Calculated properties

rhombohedral Ti₃Ir₂C₂ [R-3m, No. 166]; r2SCAN; bulk modulus B: 249 GPa
orthorhombic Tl₂Ga₂Se₃S [Aea2, No. 41]; r2SCAN; bulk modulus B: 21 GPa
cubic Ti₃WC₃N [Pm-3m, No. 221]; r2SCAN; bulk modulus B: 309 GPa
rhombohedral Li₄BaSb₂ [R-3m, No. 166]; r2SCAN+rVV10; bulk modulus B: 31 GPa
tetragonal RuPdAlSi [P4/mmm, No. 123]; r2SCAN; bulk modulus B: 167 GPa
rhombohedral Cs₂Ni₉In₇Sb₄ [R-3m, No. 166]; r2SCAN+rVV10; bulk modulus B: 48 GPa
RbReO4 [I41/a]; r2SCAN; bulk modulus B: 22 GPa; vs experimental value: bulk modulus = 19.5 GPa (synchrotron powder XRD in a diamond-anvil cell)
Cd3BeO4 [Pnma]; r2SCAN; bulk modulus B: 114 GPa
Cs2NaTaTe4 [I-42m]; r2SCAN+rVV10; bulk modulus B: 15 GPa
Ru2IrPt2Au2 [I4/mmm]; r2SCAN; bulk modulus B: 245 GPa
tetragonal RbYHf₂O₆ [P4/mmm, No. 123]; r2SCAN+rVV10; bulk modulus B: 78 GPa
monoclinic AcB₃O₆ [C2/c, No. 15]; r2SCAN; bulk modulus B: 122 GPa
trigonal RbSr₂CmSn₁₂O₁₆ [P3, No. 143]; r2SCAN; bulk modulus B: 33 GPa
triclinic Sr₄Ca₆(O₂)(PO₄)₆ [P-1, No. 2]; r2SCAN; bulk modulus B: 89 GPa
orthorhombic Ac₃Sb₂N [Pnma, No. 62]; r2SCAN+rVV10; bulk modulus B: 51 GPa
orthorhombic BaRh₃O₆ [Cmcm, No. 63]; r2SCAN; bulk modulus B: 105 GPa
tetragonal InB₃P₄ [I-42m, No. 121]; r2SCAN; bulk modulus B: 128 GPa
Ta4Nb4NiBeSi2 [P4]; r2SCAN; bulk modulus B: 207 GPa
CsAg2VSeS3 [Pna21]; r2SCAN+rVV10; bulk modulus B: 18 GPa
cubic KCu₃O₄ [Pm-3n, No. 223]; r2SCAN+U+rVV10; bulk modulus B: 150 GPa
CaMg3Ni2H8 [C2/c]; r2SCAN; bulk modulus B: 47 GPa
triclinic CsTa₈Te₁₂ [P-1, No. 2]; r2SCAN+rVV10; bulk modulus B: 20 GPa
orthorhombic Sc₃IrO [Cmcm, No. 63]; r2SCAN; bulk modulus B: 132 GPa
triclinic Gd₈AuGa₇O₂₄ [P-1, No. 2]; r2SCAN; bulk modulus B: 180 GPa